DFT results

- K2SnO2 (P-1): DFT (r2SCAN) total magnetic moment per atom 0.00 μB/atom
- filled skutterudite LaCo4P12: DFT (r2SCAN) total magnetic moment per atom 0.00 μB/atom
- Heusler Pd2TiIn: DFT (r2SCAN) total magnetic moment per atom 0.00 μB/atom
- RaCu2TiS4 (Ama2): r²SCAN+rVV10 total magnetic moment per atom 0.00 μB/atom
- Mo4PdInN2 (P2/m): DFT (r2SCAN) total magnetic moment per atom 0.00 μB/atom
- Ca2Pb2Mg2WTeO12 (P1): r²SCAN+rVV10 total magnetic moment per atom 0.00 μB/atom
- Y4V3SiO16 (Cm): r²SCAN+U (remark: the magnetic order is undecided) total magnetic moment per atom 0.04 μB/atom
- CoNi3 (R-3m): DFT (r2SCAN) total magnetic moment per atom 1.02 μB/atom; vs expt.: CoNi3 (alloy, Fm-3m): saturation moment per atom 0.9625 μB (magnetic induction)
- Ca2LaCd2Ge2O8(AsO4) (I41/acd): DFT (r2SCAN) total magnetic moment per atom 0.00 μB/atom
- Sc3AgSb2Te2 (R3m): DFT (r2SCAN) total magnetic moment per atom 0.00 μB/atom
- ThCu4Al8 (I4/mmm): DFT (r2SCAN) total magnetic moment per atom 0.00 μB/atom
- Cu3AuAl (P213): DFT (r2SCAN) total magnetic moment per atom 0.00 μB/atom
- PrNiGa (P4/nmm): DFT (r2SCAN) (remark: 4f moments left out) total magnetic moment per atom 0.00 μB/atom
- Mg2Zr2N (P-3m1): DFT (r2SCAN) total magnetic moment per atom 0.00 μB/atom
- HfPt11B3 (P-6m2): DFT (r2SCAN) total magnetic moment per atom 0.00 μB/atom
- BaSrO2 (R-3m): DFT (r2SCAN) total magnetic moment per atom 0.00 μB/atom
- InO(OH) (indium oxide hydroxide) (Pmn21): HSE06+D3 total magnetic moment per atom 0.00 μB/atom
- Ni9SiTe2 (I4/mmm): DFT (r2SCAN) (remark: the magnetic order is undecided) total magnetic moment per atom 0.05 μB/atom
- GaCrMo2O8 (Immm): r²SCAN+U total magnetic moment per atom 0.42 μB/atom
- Lu3V7WSiO24 (P1): hybrid DFT (HSE06) (remark: the magnetic order is undecided) total magnetic moment per atom 0.17 μB/atom
- Li3Mg2Ni2 (R-3m): DFT (r2SCAN) total magnetic moment per atom 0.00 μB/atom
- Lu2ReRu3 (P63/mmc): DFT (r2SCAN) total magnetic moment per atom 0.00 μB/atom
- NaCaBiWO6 (Pna21): DFT (r2SCAN) total magnetic moment per atom 0.00 μB/atom
- BeB2O4 (R-3): DFT (r2SCAN) total magnetic moment per atom 0.00 μB/atom